First-principles data

According to DFT (r2SCAN), Na2Sr2Cd15 [R-3m] has an average volume per atom of 23.9 Å³ per atom.
At the r2SCAN+rVV10 level, Rb2InGe4As7 [Cm] shows an average volume per atom of 29.5 Å³ per atom.
At the DFT (r2SCAN) level, orthorhombic Ti4MgN5 [No. 71] shows an average volume per atom of 9.5 Å³ per atom.
At the DFT (r2SCAN) level, orthorhombic CdLi2GeS4 [No. 31] shows an average volume per atom of 21.3 Å³ per atom. Measurements on CdLi2GeS4 (Pmn21) find a volume of 21.10 Å³/atom (296 K, diffraction).